formula; space group; case; theory; calculated band gap [eV]; experiment
Sb4H3Cl9; Pm, No. 6; -; r²SCAN+D4; 3.4; -
Li5GaSe4; P-42m; -; HSEsol; 3.2; Li5GaSe4 (monoclinic Li5GaS4-type, P21/m): band gap = 3.2 eV (powder, diffuse reflectance spectroscopy)
Ta2Hf3O11; P-1, No. 2; -; DFT (r2SCAN); 3.5; -
SrLa2Al2O7; I4/mmm; -; r²SCANh; 3.9; -
chalcopyrite AgTlS2; -; -; hybrid DFT (HSE06); 0.4; AgTlS2 (phase not stated): band gap = 1.1 eV
Cs2PdI2Br4; P4/mmm; no spin; HSEsol; 0.2; -
Cu2GeBr4; Cmmm, No. 65; -; r²SCAN+rVV10; 1.0; -
FeThB4; P4/mmm, No. 123; -; DFT (r2SCAN); 0.0; -
NbMn2O6; P4_2/mnm, No. 136; -; DFT (r2SCAN); 0.0; -
NaCsSe; P4/nmm, No. 129; -; hybrid DFT (HSE06); 3.0; -
AlTlSi2S6; P1, No. 1; -; hybrid DFT (HSE06); 4.2; -
Rb2Tl2In; Fmm2; -; hybrid DFT (HSE06); 0.0; -
Ni6NbTi; P6_3/mmc, No. 194; -; DFT (r2SCAN); 0.0; -
BaPb(BO3)2; R-3; -; hybrid DFT (HSE06); 3.6; -
Mg2BeH6; P-1; -; hybrid DFT (HSE06); 4.3; -
BiKClF6; Cm, No. 8; start: HSE06; GW (G0W0@HSE06); 6.1; -